Simulation summary

crystal  space group  experiment  method  remark  result
Gd2CBr  P63/mmc  -  r2SCAN  -  formation enthalpy -1.12 eV per atom
C14 Laves phase KAu<sub>2</sub>  P6<sub>3</sub>/mmc, no. 194  volume 22.34 Å³/atom (diffraction)  r2SCAN  -  mean atomic volume 22.8 Å³/atom
Na2Mn5I12  P2/m  -  r2SCAN+U  the magnetic order is undecided  max. atomic moment 4.66 μB; saturation magnetisation μ_0M_s 0.00 T; ferromagnetic stabilization energy relative to the lowest competing magnetic order 0.0 meV per magnetic atom
LiSbO2  C2/c  -  r2SCAN+rVV10  -  formation enthalpy -1.72 eV per atom
Li3Y2P3  R-3m  -  HSE06 with spin-orbit coupling  -  difference between the direct and fundamental band gaps (HSE06+SOC) 1.09 eV; E<sub>g</sub>(HSE06) − E<sub>g</sub>(HSE06+SOC) 0.01 eV
rhombohedral lutetium fluoride  R-3c, no. 167  -  r2SCAN+U+rVV10  -  mean atomic volume 16.2 Å³/atom
orthorhombic LaPd<sub>2</sub>Al<sub>3</sub>  Cmcm, no. 63  LaPd2Al3 (P6/mmm): volume 18.51 Å³/atom (diffraction)  r2SCAN  -  mean atomic volume 19.0 Å³/atom
cubic Laves phase LaAl2  Fd-3m  -  r2SCAN  -  modulus of rigidity 48.4 GPa; elastic modulus (E) 118 GPa
CsCl-type LuHg  Pm-3m, no. 221  -  r2SCAN  -  magnetic moment 0.00 Bohr magnetons per atom
vacancy-ordered double perovskite Rb2PtBr6  Fm-3m  -  HSE06  -  calculated bandgap energy 2.08 eV
wurtzite aluminum phosphide  -  -  a fit to the RPA's screening (on r2SCAN's bands)  -  inverse range of the dielectric screening 1.21 Å⁻¹
BiHfO₃F  No. 129  -  HSE06  -  calculated bandgap energy 4.59 eV
triclinic Cs<sub>7</sub>Cu<sub>2</sub>Cl<sub>11</sub>  P-1, no. 2  -  r2SCAN+rVV10  -  ρ 3.91 g/cm^3; E<sub>compound</sub> − E<sub>competing</sub> phases 56 meV per atom; energy of cohesion 3.27 eV per atom
monoclinic La(OH)<sub>3</sub>·H<sub>2</sub>O  Pm, no. 6  -  r2SCAN+D4  -  E<sub>compound</sub> − E<sub>competing</sub> phases 47 meV per atom
monoclinic Rb<sub>2</sub>AgAuCl<sub>6</sub>  C2/m, no. 12  -  HSE06  -  calculated bandgap energy 0.83 eV
hexagonal TcSb  P6<sub>3</sub>/mmc, no. 194  -  r2SCAN  -  formation enthalpy 0.09 eV per atom
rhombohedral Sc<sub>5</sub>MoS<sub>9</sub>  R3, no. 146  -  r2SCAN  -  calculated bandgap energy 0.64 eV
hexagonal ScAuCd  P-62m, no. 189  -  r2SCAN  -  magnetic moment 0.00 Bohr magnetons per atom
orthorhombic RbSrBr<sub>3</sub>  Pnma, no. 62  -  PBE  -  mean atomic volume 38.5 Å³/atom
trigonal sodium orthothioborate  P321, no. 150  -  PBE  -  ρ 1.91 g/cm^3; energy of cohesion 3.60 eV per atom
orthorhombic YBO<sub>2</sub>Se  Cmc2<sub>1</sub>, no. 36  -  PBE  -  magnetic moment 0.00 Bohr magnetons per atom
NbIrSb  F-43m  -  PBE  -  mean atomic volume 20.4 Å³/atom
Lu10MgMn12C18  I-43m  -  r2SCAN  -  formation enthalpy -0.36 eV per atom
tetragonal MnPdAu<sub>2</sub>  I4/mmm, no. 139  -  PBE  -  magnetic moment 1.10 Bohr magnetons per atom